DFT results

| Crystal | Symmetry | Functional | V/N [Å^3/atom] | lab value |
|---|---|---|---|---|
| lithium cyanamide | No. 139 | PET-OMat-S (machine-learned potential) | 11.9 | volume 11.78 Å³/atom (diffraction) |
| WMo4 | I4/m | PET-MAD-S 1.6 (machine-learned potential) | 15.9 | - |
| YFeNiPt3 | No. 187 | SevenNet-0 (machine-learned potential) | 17.0 | - |
| tetragonal TlInSe2 | I4/mcm | DFT (PBE) | 30.1 | volume 27.77 Å³/atom (diffraction) |
| NbS2Cl2 | C2/m | SevenNet-0+D3(BJ) (machine-learned potential) | 19.9 | volume 21.90 Å³/atom (diffraction) |
| Fe2Co2Ni3Pt | I4mm | PET-OMat-S (machine-learned potential) | 11.7 | - |
| 1T-hafnium diselenide | No. 164 | PBE+D3(BJ) | 24.3 | - |
| Na2Mg2SbP | No. 8 | r2SCAN meta-GGA | 28.4 | - |
| AlInGaPSb2 | C2221 | vdW-DF-cx | 27.7 | - |
| TiPtSi2 | P21/m | PET-OMAD-S (machine-learned potential) | 15.3 | - |
| BeZnGe2As2P2 | C2 | PET-MAD-S 1.6 (machine-learned potential) | 20.0 | - |
| sodium hydrosulfide | No. 11 | DFT-LDA | 15.5 | - |
| Ge2TeS | No. 123 | DFT (PBE) | 24.0 | - |
| Ga4Al2As3NP2 | No. 5 | DFT (PBE) | 20.1 | - |
| SnSiO4 | Cmmm | PBE+D3 | 10.3 | - |
| WSiC2 | No. 160 | PET-OMAD-S (machine-learned potential) | 11.5 | - |
| CaAu2O4 | No. 88 | DFT (PBEsol) | 12.8 | volume 12.86 Å³/atom (diffraction) |
| HfPdSi | No. 62 | MACE-MPA-0 (machine-learned potential) | 16.3 | volume 16.05 Å³/atom (diffraction) |
| CoTa2O6 | P42/mnm | r2SCAN meta-GGA | 11.4 | volume 11.43 Å³/atom (diffraction) |
| Cd3HgTeS3 | No. 8 | Stillinger-Weber (force field) | 27.0 | - |
| TaIn3 | No. 123 | PET-OMAD-S (machine-learned potential) | 21.3 | - |
| BST50 | No. 107 | DFT (PBE) | 12.8 | - |
| K4Br3Cl | No. 229 | DFT (PBE) | 31.8 | - |
| Ga4AlP5 | R3m | DFT (PBEsol) | 20.2 | - |
| HfTiNbVO8 | Cm | SevenNet-l3i5 (machine-learned potential) | 13.0 | - |
| SnGeBi4Te8 | No. 8 | PET-OMat-S+D3(BJ) (machine-learned potential) | 32.5 | - |
| CoNiSi4 | P4/mmm | DFT-LDA | 12.3 | - |
| HfZrSnSe6 | No. 8 | PBE+D3(BJ) | 25.0 | - |
| lithium hexafluoroaurate | No. 148 | PET-OMAD-S (machine-learned potential) | 12.8 | - |
| GaSc2InO6 | No. 146 | optB88-vdW | 11.8 | - |
| scotlandite (lead sulfite) | - | optB88-vdW | 15.1 | volume 14.77 Å³/atom (diffraction) |
| MgNi2AgGe2 | Pmn21 | PET-OMat-S (machine-learned potential) | 15.3 | - |